DFT results

| formula | symmetry | case | observed | functional | volume [Å3/atom] |
|---|---|---|---|---|---|
| rhombohedral BiInO₃ | R3c, #161 | - | BiInO3 (Pna21): volume = 13.99 Å³/atom (diffraction) | BEEF-vdW | 15.2 |
| GaAlP2 | C2/m | - | - | PET-OMat-S+D3(BJ) (machine-learned potential) | 20.5 |
| Hf4AuC2P | P-6m2 | - | - | OFR2 | 15.5 |
| MgCN2 | R-3m | -0.5% biaxial strain in the (11-20) plane | - | SevenNet-0 (machine-learned potential) | 11.1 |
| monoclinic HfSi₄C₃Ge₂ | Cm, #8 | - | - | DFT-r2SCAN | 14.7 |
| Ta5Zn | P-62m | - | - | OFR2 | 17.5 |
| orthorhombic CdSiPBi | I2₁2₁2₁, #24 | - | - | DFT-r2SCAN | 26.7 |
| rhombohedral ScInS₂ | R3̄m, #166 | -1% isotropic strain within the (0001) plane | - | DFT-HSE06 | 22.4 |
| rhombohedral Li₇TaO₆ | R3, #146 | under uniaxial strain of -2.4% in the [0001] direction | - | WC | 9.3 |
| tetragonal Y₄RuZn₃ | P4/mmm, #123 | - | - | DFT-HSE06 | 22.2 |
| trigonal InGa₅Sb₆ | P3m1, #156 | -1% isotropic strain within the (101̄0) plane | - | DFT-PBEsol | 29.1 |
| tetragonal Ba₄Cl₃FAt₄ | I4̄2m, #121 | - | - | SCAN+rVV10 | 35.0 |
| trigonal Mg₂SeTe | P3m1, #156 | - | - | DFT-r2SCAN | 29.8 |
| tetragonal CdHfN₂ | I4₁/amd, #141 | - | - | PET-OMat-S (machine-learned potential) | 12.9 |
| tetragonal CuO | P4₂/mmc, #131 | +4.5% isotropic strain within the (100) plane | unstrained CuO (C2/c): volume = 10.13 Å³/atom (diffraction) | DFT-PBEsol | 11.2 |
| tetragonal Sc₃MnIn₂ | P4/mmm, #123 | - | - | MACE-MPA-0 (machine-learned potential) | 21.0 |